First-principles data

[r2SCAN+D3(BJ)] 3R-MoSe2 (R3m, No. 160), [0001] axis strained uniaxially by -2.4% (remark: without LO-TO splitting): highest Γ-point phonon frequency = 354 cm^-1; vs experimental value: MoSe2 (bilayer, P63/mmc): highest zone-centre phonon = 354 cm⁻¹ (few layers, 2 layers, 4 K, near-resonant Raman)
[BEEF-vdW] HfZr3Ir4As4 (P-43m): E_f = -0.9 eV/atom
[r2SCAN] Bi5SbWO12 (P1, No. 1), +3% isotropic strain within the (010) plane: mean atomic volume = 16 Å3/atom
[r2SCAN] Pt6SnPb5 (R32, No. 155), -0.75% isotropic strain within the (0001) plane: lowest q = 0 optical phonon frequency ν_opt (minus sign if imaginary) = 54.37 cm^-1
[PBEsol] Ni8Sn (I4/mmm, No. 139), -1.5% isotropic strain within the (001) plane: lowest q = 0 optical phonon frequency ν_opt (minus sign if imaginary) = 142.1 cm^-1
[HSE06] Ni4GaAs3 (P-6m2, No. 187): calculated band-gap energy = 0.0 eV
[rVV10] HfSe3 (P21/m), -1.5% biaxial strain in the (001) plane, other dimensions held: calculated band-gap energy = 0.0 eV; vs experimental value: unstrained HfSe3 (ZrSe3 type, P21/m): optical gap = 1.02 eV (diffuse reflectance spectroscopy)
[PBEsol] CsRbH2Se2 (Pm, No. 6): calculated band-gap energy = 2.5 eV
[WC] NbCoNiAl (F-43m, No. 216): mean density of states in a window of roughly ±0.2 eV centred on E_F = 1.028 states/eV per atom, average v_F = 2.102 10⁵ m/s, near-E_F spin polarization = -21.75 %, largest local spin magnetic moment μ_spin = 0.479 μB
[MACE-MPA-0+D3(BJ) (machine-learned potential)] PbSbO2I (Cmcm, No. 63): mean atomic volume = 22 Å3/atom
[SevenNet-l3i5 (machine-learned potential)] Ca2IrZn6 (P-3m1, No. 164): elastic constant C44 = 17.57 GPa, polycrystalline Poisson's ratio ν (Hill average) = 0.372, longitudinal wave velocity of the polycrystalline aggregate = 3.436 km/s, shear sound speed (polycrystalline) = 1.551 km/s, θ_D^el = 196.7 K
[HSE06] V2GeO (R3m, No. 160) (remark: doubtful: the cell isn't fully relaxed): mean density of states in a window of roughly ±0.2 eV centred on E_F = 0.505 states/eV per atom, average v_F = 1.958 10⁵ m/s
[r2SCAN+D3(BJ)] HBiS2 (C2/m, No. 12): average electronic part of the relative permittivity = 9.432, polarization-averaged long-wavelength refractive index = 3.071
[PBEsol] Ag2Si (Immm, No. 71) (remark: without LO-TO splitting): highest Γ-point phonon frequency = 172 cm^-1
[SevenNet-l3i5+D3(BJ) (machine-learned potential)] Hf2TiS4Se2 (P3m1, No. 156), using the Hf2SnS4Se2 cell parameters (remark: without LO-TO splitting): highest Γ-point phonon frequency = 328 cm^-1
[rVV10] InGaSe2Te (Cm, No. 8): Voigt–Reuss–Hill shear modulus = 10.81 GPa, Hill Young's modulus E_H = 29.15 GPa, polycrystalline Poisson's ratio ν (Hill average) = 0.348
[PET-OMat-S (machine-learned potential)] CuNiSn4 (R-3m, No. 166): Voigt–Reuss–Hill shear modulus = 20.65 GPa, Hill Young's modulus E_H = 56.42 GPa, elastic constant C11 = 95.27 GPa, elastic constant C12 = 55.68 GPa, elastic constant C13 = 60.48 GPa, elastic constant C33 = 88.60 GPa
[PET-OMAD-S (machine-learned potential)] CsRbMg2As2 (P4mm): lowest q = 0 optical phonon frequency ν_opt (minus sign if imaginary) = 62.09 cm^-1
[HSE06] ScTi3N4 (Pm-3m, No. 221), using the ScHf3N4 cell parameters: mean density of states in a window of roughly ±0.2 eV centred on E_F = 0.358 states/eV per atom
[PBEsol] Sc3Cu2Zn (P4/mmm, No. 123), [110] axis strained uniaxially by -0.5%: mean density of states in a window of roughly ±0.2 eV centred on E_F = 0.748 states/eV per atom, E(ε) − E(0) = 0.085 meV/atom, uniaxial stress σ (positive in tension) = -0.614 GPa
[HSE06] Sc4S3 (R-3m, No. 166): mean density of states in a window of roughly ±0.2 eV centred on E_F = 0.423 states/eV per atom
[HSE06] MnPtF6 (R-3, No. 148), [11-20] axis strained uniaxially by +2%: magnetization M = 0.0 μB/atom
[r2SCAN] CaPt2BP (I4mm, No. 107): E_f = -0.7 eV/atom
[SevenNet-l3i5 (machine-learned potential)] Sr2CaAlN3 (P4/mmm, No. 123) (remark: without LO-TO splitting): highest Γ-point phonon frequency = 1020 cm^-1